According to r2SCAN, Ta8W (I4/mmm, No. 139) (+3.6% shear strain between [100] and [001]) has a density of states within about 0.2 eV of the Fermi level of 1.145 states/eV per atom, an energy relative to the unstrained cell of 6.078 meV/atom and a shear stress of 2.761 GPa.
At the rev-vdW-DF2 level, PbSnO3 (R-3, No. 148) shows a volume of 16 Å³ per atom. Experimentally, PbSnO3 (Fd-3m) has a volume of 15.39 Å³/atom (diffraction).
According to PBEsol, HfPd3 (Pm-3m, No. 221) has a density of states within about 0.2 eV of the Fermi level of 0.236 states/eV per atom and a mean Fermi velocity of 3.095 10⁵ m/s.
At the HSE06+D3(BJ) level, CH3F (P21/c, No. 14) (at 4 GPa) (remark: doubtful: the cells may differ in a second way, such as a distortion that only some of them made, so their differences needn't come from the stated change) shows a calculated smallest direct gap of 8.999 eV and a hole mass (harmonic mean over directions) of 2.067 m_e.
According to PBEsol, Pb4Sn3S7 (Imm2, No. 44) (-4.5% uniaxial strain along [100], other dimensions held) has an energy relative to the unstrained cell of 17.31 meV/atom and a uniaxial stress, positive in tension of -5.154 GPa.
According to mBEEF, Mo4NiGaC2 (P-6m2, No. 187) has a density of states within about 0.2 eV of the Fermi level of 0.738 states/eV per atom.
At the MACE-MPA-0 (machine-learned potential) level, MgHf2Ni4Al (P-3m1, No. 164) (-0.5% biaxial strain in the (10-10) plane) shows a volume of 15 Å³ per atom.
According to vdW-DF-C09, VCdI4 (C2/m, No. 12) has an electron effective mass of 0.43 electron masses.
According to SevenNet-l3i5 (machine-learned potential), TiRu4NiAl2 (R-3m, No. 166) has a shear modulus (Hill average) of 60.66 GPa, a Young's modulus (Hill average) of 167.5 GPa, an elastic constant C11 of 313.2 GPa, an elastic constant C12 of 192.2 GPa, an elastic constant C13 of 190.3 GPa and an elastic constant C33 of 329.1 GPa.
At the MACE-MPA-0+D3(BJ) (machine-learned potential) level, Sn4TeS7 (P3m1, No. 156) shows a volume of 24 Å³ per atom.
According to PBEsol, SrI2 (P63/mmc, No. 194) has a volume of 36 Å³ per atom. Experimentally, SrI2 (Pbca) has a volume of 41.18 Å³/atom (diffraction).
According to rev-vdW-DF2, Na5CuO2Te (P4/mmm, No. 123) (+1.2% shear strain between [100] and [001]) has a calculated band gap of 1.4 eV.
According to AM05, Ca2MoO5 (I4mm, No. 107) has a formation energy of -2.5 eV per atom.
At the r2SCAN level, TaMnPd6 (P4/mmm) (at 5 GPa) shows a magnetic moment of 0.6 μB per atom.
According to PBEsol+D3(BJ), Au6CdAs (Pmm2) (remark: doubtful: it includes the strain energy of another functional's geometry) has a formation energy of 0.0 eV per atom.
At the evGW@r2SCAN level, pyrite-type GeN2 (Pa-3, No. 205) shows an onset of strong absorption (10 per μm) of 5.250 eV, a reflectance at 589 nm of 17.29 %, a refractive index at 589 nm of 2.424, an extinction coefficient at 589 nm of 0.000, a refractive index at 193 nm of 3.013 and an extinction coefficient at 193 nm of 0.401.
According to r2SCAN+SOC, In8P7Sb (P-4m2, No. 115) has a formation energy of -0.3 eV per atom.
At the MGGAC level, Ca2CrO3I (P4/nmm) shows an electron effective mass of 2.63 electron masses.
According to vdW-DF3-opt2, VC (Cmcm, No. 63) (on the lattice of VB) has a calculated band gap of 0.0 eV. Measurements on unstrained VC (NaCl type, Fm-3m) find a band gap of 0 eV (a metal, no gap).
At the SCAN+rVV10 level, Pt6Ga8Si (R-3) (remark: doubtful: it includes the strain energy of another functional's geometry) shows a formation energy of -0.7 eV per atom.
According to BLYP, V2Fe3Pt3 (Pmmm, No. 47) (remark: doubtful) has a magnetic moment of 0.5 μB per atom.
At the rev-vdW-DF2 level, ZrPdAuIn (F-43m) shows a volume of 19 Å³ per atom.
At the PBEsol level, MnAl2Ga (P63/mmc, No. 194) (spins 90° spiral) shows a lattice constant a of 4.115 Å, a lattice constant c of 7.914 Å, a density of 5.111 g/cm³ and a mean distance to the nearest neighbour of 2.477 Å.
At the PBEsol level, Hf2Co3Si4 (P-3m1, No. 164) shows a reflectance at 589 nm of 47.39 %, a refractive index at 589 nm of 3.330, an extinction coefficient at 589 nm of 2.563, a refractive index at 193 nm of 1.589 and an extinction coefficient at 193 nm of 2.867.
According to PET-OMat-S (machine-learned potential), Fe2Ni12GaSn (I4/mmm, No. 139) has an elastic constant C44 of 110.5 GPa, a Poisson's ratio (Hill average) of 0.302, a longitudinal speed of sound in a polycrystal of 5.650 km/s, a transverse speed of sound in a polycrystal of 3.010 km/s and an elastic Debye temperature of 442.3 K.
At the BLYP level, beta′-TiCu4 (+4.5% biaxial strain in the (001) plane, other dimensions held) shows a density of states within about 0.2 eV of the Fermi level of 0.555 states/eV per atom.
At the HSE06 level, CaNbVO6 (Cm, No. 8) shows an onset of strong absorption (10 per μm) of 4.195 eV, a reflectance at 589 nm of 13.72 %, a refractive index at 589 nm of 2.176, an extinction coefficient at 589 nm of 0.000, a refractive index at 193 nm of 2.621 and an extinction coefficient at 193 nm of 0.779.
At the r2SCAN level, LaRuSn (P4/nmm, No. 129) shows a formation energy of -0.6 eV per atom.
According to CHGNet 0.3.0 (machine-learned potential), BaCu2O2 (I41/amd, No. 141) has a volume of 17 Å³ per atom. Measurements on BaCu2O2 (I41/amd) find a volume of 16.48 Å³/atom (diffraction).
According to HSE06, Sn3Cd2S5 (R3m, No. 160) has a calculated band gap of 1.2 eV.
At the r2SCAN level, Pd2Ni2GeTi (P4mm, No. 99) shows a volume of 14 Å³ per atom.
At the PBEsol level, Hf3Fe (Pnma) shows a density of states within about 0.4 eV of the Fermi level of 1.069 states/eV per atom and an energy relative to the Cmcm structure of 20.16 meV/atom.